Simulation summary

1. monoclinic TaNbO$_5$ (space group Pm), O-site N (NO) (next to 2 Ta), 1 in every 20 substituted: PBEsol total spin magnetic moment of the cell 1 μ_B, largest single-site spin moment (m$_{max}$) 0.557 μ_B
2. Cs4SnPb3F12 (space group Im-3m): PBEsol crystal density 5.704 g/cm3, average nearest-neighbor distance ⟨d$_{NN}$⟩ 2.574 Å, a-axis lattice constant 9.559 Å, average bond length from Pb to its 6 closest atoms 2.402 Å, average bond length from Sn to its 6 closest atoms 2.351 Å
3. monoclinic Bi$_3$SbTe$_6$ (space group Cm), neutral Bi-site vacancy (VBi) (site 1 of 3), simulation box of 30 atoms: r2SCAN+D3(BJ) average outward displacement of the defect's nearest neighbors 0.014 Å, largest host-atom relaxation distance 0.594 Å
4. rhombohedral VAl$_3$O$_6$ (space group R3): PBE largest single-site spin moment (m$_{max}$) 1.496 μ_B
5. tetragonal TaMoCo$_6$ (space group P4/mmm), neutral Co-site vacancy (VCo) (next to 8 Co and 4 Mo), simulation box of 32 atoms: PBE average outward displacement of the defect's nearest neighbors -0.025 Å, largest host-atom relaxation distance 0.059 Å
6. monoclinic KSbS$_2$ (space group C2/c), (001) slab, 11.9 Å thin film: r2SCAN (remark: doubtful: it includes the strain energy of another functional's geometry) E$_{surf}$ 0.2 J/m^2
7. rhombohedral MnPSe$_3$ (space group R-3), sheet, 2-layer slab: RPBE (remark: not the ground state) E$_{vac}$ − E$_F$ 4.7 eV
8. triclinic Rh$_2$SbSe$_8$ (space group P-1): PBEsol average bond length from Sb to its 6 closest atoms 2.857 Å
9. monoclinic Ag$_2$CuSn (space group P2$_1$/m), (100) slab, 4.9 Å thin film: PBE (remark: doubtful) N(E) within ~0.2 eV of E$_F$ 0.368 states/eV per atom
10. InGaSeTe (space group P3m1), Ge substituting for Ga (next to 1 In and 3 Te), 1 in 8: revPBE+D3 (remark: doubtful: it includes the strain energy of another functional's geometry) substitution energy 1.1 eV
11. rhombohedral ordered MgS$_{0.5}$Se$_{0.5}$ (space group R3m), (11-20) slab, 18.2 Å thin film: PW91 electron affinity χ 3.3 eV
12. tetragonal ordered Hf$_{0.5}$Zr$_{0.5}$O$_2$ (space group P-4m2), neutral Hf-site vacancy (VHf), simulation box of 24 atoms: PBEsol total spin magnetic moment of the cell 4 μ_B
13. cubic PtZn$_2$ (space group Fm-3m), neutral Zn-site vacancy (VZn), in the zinc-rich limit, using a cell of 24 atoms: PBE (remark: doubtful) defect formation enthalpy ΔH$_f$ 1.7 eV
14. hexagonal VMoN$_2$ (space group P6$_3$/mmc), (10-10) slab, 7.3 Å thin film: PET-OMat-S (machine-learned potential) E$_{surf}$ 2.3 J/m^2
15. FeB-type MnB (space group Pnma): SevenNet-0 (machine-learned potential) V/N 8 A^3/atom [lab value: volume 8.58 Å³/atom (diffraction)]
16. monoclinic ordered InSe$_{0.125}$S$_{0.875}$ (space group Cm): PET-MAD-S 1.6 (machine-learned potential) incompressibility 31 GPa